Computed values

At the HSE level, rhombohedral Pt1 Se1 (space group R3m, #160) shows an atomic volume of 18.9 Å^3/atom. At the GGA-PBEsol level, hexagonal Cd1 Co3 Ge2 (space group P6/mmm, #191) shows a ΔEf of -0.12 eV/atom. According to rVV10, NbO2 (space group R3m) has an atomic volume of 12.6 Å^3/atom. Experiment gives NbO2 (I41/a) a volume of 11.59 Å³/atom (diffraction). At the PBEsol+D3(BJ) level, monoclinic Mg3 O4 Zn1 (space group C2/m, #12) shows a calculated direct gap Eg,dir of 3.682 eV. At the LMBJ level, rhombohedral Mg3 O5 Zn2 (space group R-3m, #166) (at 6 GPa) shows a calculated band gap Eg of 5.22 eV. According to GW (G0W0@HSE06), TeS2 (space group C2) has a calculated band gap Eg of 2.43 eV. At the GGA-PBEsol level, orthorhombic Ba1 Ca1 Sr2 Te4 (space group Cmmm, #65) (remark: doubtful) shows an effective mass of electrons of 0.35 m0. According to GGA-PBEsol, triclinic Hf3 P4 Sb2 Sr3 (space group P-1, #2) has a θD from elastic constants of 285.3 K. According to rVV10, trigonal Hf1 Se10 Zr4 (space group P-3m1, #164) (+2% uniaxial strain along [11-20]) has a lowest optical-branch frequency at the BZ center (negative for an imaginary mode) of 13.59 cm⁻¹. According to r²SCAN, orthorhombic Li2 S1 (space group Pnma, #62) (-0.5% biaxial strain in the (100) plane) has a lowest optical-branch frequency at the BZ center (negative for an imaginary mode) of 86.65 cm⁻¹, an average high-frequency dielectric constant of 4.099 and a static refractive index n(0) averaged over directions of 2.025. At the r²SCAN level, B1 InN (+3% uniaxial strain along [110], other dimensions held) (remark: without LO-TO splitting) shows a maximum zone-center phonon frequency (no LO-TO splitting) of 289 cm⁻¹. Experimentally, InN (F-43m) has a highest zone-centre phonon of 457 cm⁻¹ (film, Raman scattering). According to GGA-PBEsol, triclinic Ga1 In1 Se3 Te1 Zn1 (space group P1, #1) (remark: doubtful) has an average high-frequency dielectric constant of 8.669 and a static refractive index n(0) averaged over directions of 2.944. At the HSE level, monoclinic Ge3 S2 Se2 Sn3 Te2 (space group Cm, #8) (remark: doubtful: it includes the strain energy of another functional's geometry) shows an excess enthalpy over a mechanical mixture of Cm Sn₃Ge₃Se₄Te₂ and Cm Sn₃Ge₃S₄Te₂ of -3.557 meV/atom. According to GGA-PBEsol, Zn5S2SeTe2 (space group R3m) has a GH of 27.57 GPa, a modulus of elasticity (Hill average) of 71.88 GPa, an elastic modulus C11 of 99.45 GPa, an elastic modulus C12 of 43.98 GPa and an elastic modulus C13 of 36.43 GPa. At the HSE level, Co2NiZnN (space group P4/mmm) shows a lowest optical-branch frequency at the BZ center (negative for an imaginary mode) of 128.7 cm⁻¹. According to r²SCAN, tetragonal As1 Bi1 Ca2 K2 (space group P4mm, #99) has a lowest optical-branch frequency at the BZ center (negative for an imaginary mode) of 44.24 cm⁻¹, an average high-frequency dielectric constant of 5.723 and a static refractive index n(0) averaged over directions of 2.392. At the RPA@r²SCAN level, cubic V1 W1 (space group Fd-3m, #227) shows a ΔEf of -0.06 eV/atom. At the LDA level, cubic Kr (space group Pm-3n, #223) shows an atomic volume of 40.2 Å^3/atom. According to r²SCAN, tetragonal Ir1 Ni1 P2 Sr1 (space group I-4m2, #119) has an average DOS within approximately ±0.2 eV of the Fermi level of 0.715 states/eV per atom, a Drude plasma energy ħω_p averaged over directions of 4.522 eV, a basal-plane Drude plasma energy ħω_p of 4.966 eV, a Drude plasma energy ħω_p along the c axis of 3.468 eV, a direction-averaged ρλ of 12.52 10⁻¹⁶ Ω m² and a product of resistivity and electron mean free path in the ab plane of 10.18 10⁻¹⁶ Ω m². According to PBEsol+SOC, tetragonal As1 Mn2 (space group P4/nmm, #129) has an average DOS within approximately ±0.2 eV of the Fermi level of 1.009 states/eV per atom, a maximum site-projected spin moment of 3.463 Bohr magnetons and a magnitude of the largest atomic orbital magnetic moment of 0.019 Bohr magnetons. Experimentally, it has an ordered moment of 3.5 μB (tetragonal, for Mn, 290 K, Mn II site). According to GGA-PBEsol, tetragonal Ag1 In1 Zn1 Zr1 (space group P4mm, #99) has a ΔEf of -0.22 eV/atom. According to MS1, monoclinic Br1 Ca1 Cl1 H4 O2 (space group Cm, #8) (on the lattice of SrH4O2BrCl) has a calculated band gap Eg of 5.38 eV. At the GGA-PBEsol level, rhombohedral Cl6 Ge1 K2 Sr1 (space group R3, #146) shows a B0 of 25 GPa. At the r²SCAN level, CsCuO2 (space group Cmcm) shows an atomic volume of 21.9 Å^3/atom. Experiment gives CsCuO2 (Cmcm) a volume of 21.59 Å³/atom (diffraction).